Ta2BS2 (space group P-3m1) (wavelength: 633, thickness: 10) was studied in PBE, from the optical spectrum, where its ωp,intra equals 3.80 eV.
Th3C2N (space group P-3m1) was studied in r2SCAN, from the Fermi surface, where its mean plasma frequency equals 3.91 eV.
Lu2O2Te (space group P-3m1) was studied in r²SCAN, where its formation energy equals -3.1 eV per atom.
YPt5P (space group P4/mmm) was studied in phonons alone in PBEsol, at 300 K, where its electron MFP at 300 K equals 21.6 nm.
Within r2SCAN+rVV10, averaged at 300 K, Zn2TeI2 (space group I-4m2) is found to have an average hole effective mass of 0.81 m0.
InSb2Te (space group R-3m) was studied in r²SCAN, where its formation energy equals -0.2 eV per atom.
Within r²SCAN, Li2Ni4AlSi (space group P4/mmm) is found to have a minimum over directions of the r2SCAN phonon-limited resistivity ρ at 300 K of 5.49 μΩ-cm, a resistivity anisotropy ρ_max/ρ_min (r2SCAN) of 1.63, a ρph(77 K) from Ziman's formula with r2SCAN of 0.94 μΩ-cm, a phonon-limited temperature coefficient of resistivity α (r2SCAN, 300 K) of 0.388 % per K, a r2SCAN Drude scattering time τ at 300 K of 18.9 fs and a plasma energy ħω_p (r2SCAN) of 5.91 eV.
Within r2SCAN+D4, harmonic, ZrCl4 (space group C2/m) is found to have a min. optical phonon freq. at Γ (DFT-r2SCAN, neg. if imag.) of 50 cm^-1, a highest optical phonon frequency at the Gamma point calculated with r2SCAN without LO/TO splitting of 385 cm^-1, a min. cell-doubling phonon freq. (r2SCAN, imaginary as negative) of 8 cm^-1, a r2SCAN most negative phonon frequency (0 if no imaginary modes) of 0 cm^-1, a highest r2SCAN phonon frequency of 418 cm^-1 and an average phonon frequency (r2SCAN) of 185 cm^-1.
LaScN2 (space group R-3m) was studied in r2SCAN+rVV10, where its magnetic moment per atom equals 0.0 μ_B/atom.
BiCuHgSe3 (space group Pc) was studied in r2SCAN+rVV10, where its formation energy equals -0.3 eV per atom.
Hg3Ta2O2F8 (space group C2/m) was studied in r2SCAN+rVV10, where its calculated density equals 6.56 g/cc and its cohesive energy equals 4.75 eV per atom.
Within r²SCAN, BaZn2N2 (space group P-3m1) (temperature: 300) is found to have a largest eigenvalue of κ_lat (r2SCAN, phonon BTE, T = 300 K) of 3.85 W/m-K, an isotope-pure κph at T = 300 K, averaged over directions (BTE, r2SCAN) of 3.81 W/m-K, a four-phonon contribution to the total scattering rate of heat-carrying phonons at 300 K (BTE, r2SCAN) of 8 % and a mean free path above which phonons carry half of the heat at 300 K (Boltzmann transport, r²SCAN) of 29.9 nm.
Th2O2Te3 (space group P4mm) was studied in r2SCAN+rVV10, where its average volume per atom equals 26 Å³ per atom.
CdSe2O5 (space group C2/c) was studied in r²SCAN, where its formation energy equals -1.0 eV per atom. As measured, CdSe2O5 (phase not stated) has a formation enthalpy of -828 kJ/mol (298 K).
Within r²SCAN, Nb2N (space group Pnnm) is found to have an electron-phonon resistivity at 300 K of 22 μΩ-cm. Experimentally, Nb2N (β, hexagonal close-packed, P63/mmc) has a resistivity of 142 μΩ cm.
Within HSE06, LiVIrIn (space group F-43m) is found to have a computed lowest direct bandgap of 1.03 eV.
BiReO4 (space group Cmcm) was studied in r2SCAN, for the best-conducting or the mean polarisation, where its first plasmon energy Ep (best-conducting or mean polarisation) equals 2.02 eV.
Within r²SCAN, Li2Al2Si (space group Fdd2) is found to have a calculated density of 1.83 g/cc, a cohesive energy of 3.04 eV per atom and a N(EF) of 0.179 per eV per atom.
Within r²SCAN, SrSnO3 (space group Imma) is found to have an average volume per atom of 13 Å³ per atom. As measured, SrSnO3 (Pnma) has a volume of 13.13 Å³/atom (diffraction).
Within r²SCAN, PdCd2 (space group Pnma) (wavelength: 633, thickness: 10) is found to have a CIE 1976 a,b chroma of 20, a flat-surface absorptance averaged over the solar spectrum of 24 %, a luminous transmittance in daylight (10 nm film) of 41 %, a width of the hyperbolic energy window of 0.00 eV and a ΔR between polarizations at 633 nm of 12 points.
NaTlBa2Te4 (space group I-42m) was studied in r²SCAN, where its optical dielectric constant equals 8.16, its frequency of the lowest-lying optic mode at the zone centre equals 46 cm^-1, its maximum phonon frequency ω_max at Γ (with NAC) equals 154 cm^-1, its average Born effective charge of Tl equals 2.97 e and its refractive index for light polarised along the slowest principal axis equals 2.87.
Within G₀W₀@r2SCAN, MgIn2Te4 (space group I-4) (start: r²SCAN) is found to have a smallest vertical quasi-particle gap at the G₀W₀ level with an r²SCAN reference of 2.37 eV and an Eg,dir − Eg (G0W0 on r2SCAN) of 0.00 eV.
Hf2Ir2GeTe (space group P-4m2) was studied in PBE, where its magnetic moment per atom equals 0.0 μ_B/atom.
Within PBEsol, Reuss's bound at 300 K, LaRu2P2 (space group I4/mmm) is found to have a Reuss lower bound on the bulk modulus at T = 300 K from GGA-PBEsol of 103.9 GPa. In experiments on it, the bulk modulus is 105 GPa (ThCr2Si2-type tetragonal (uncollapsed), single crystal, high-pressure single-crystal x-ray diffraction).
Within r²SCAN, Nd2Ni3As4 (space group C222) is found to have an average volume per atom of 18 Å³ per atom.
rock salt TaN (compare: structure) was studied in PBE against the same structure, where its E_PBE − E_PBE(lower structure in the trial's report) equals 336 meV/atom.
Ca5Ga6Te2 (space group R-3m) was studied in r²SCAN, where its computed bandgap energy equals 0.0 eV.
Li12In4AsP7 (space group C2) was studied in r²SCAN, where its magnetic moment per atom equals 0.0 μ_B/atom.
Na3Cu3As2 (space group R-3m) was studied in r2SCAN+rVV10, where its formation energy equals -0.4 eV per atom.
Within rev-vdW-DF2, Ba2H3Cl (space group P-3m1) is found to have a calculated density of 4.30 g/cc and a formation energy with respect to competing phases of 3 meV/atom.
ZnCN2 (space group R3m) was studied in r²SCAN, where its calculated density equals 3.57 g/cc, its formation energy with respect to competing phases equals 62 meV/atom and its cohesive energy equals 4.75 eV per atom.
Within r²SCAN, Fe3Si (space group Pm-3m) (element: Fe) is found to have a range of ⁵⁷Fe Mössbauer isomer shifts across sites of 0.00 mm/s and a ΔEQ(⁵⁷Fe) of 0.95 mm/s.